Calculated properties

LDA run on Hf2Ru3Ni (R-3m) finished: mean atomic volume = 14.8 Å³/atom
GGA-PBEsol run on AlRu (Amm2) finished: mean atomic volume = 15.2 Å³/atom; vs observed: AlRu (Pm-3m): volume 13.39 Å³/atom (diffraction)
HSE06 run on Ga₂Cu₂ScY (P-3m1), P = 3 GPa finished: mean atomic volume = 17.5 Å³/atom
r²SCAN run on ordered Cd₀.₂Hg₀.₄Zn₀.₄S (I-4m2) finished: enthalpy of formation = -0.64 eV/atom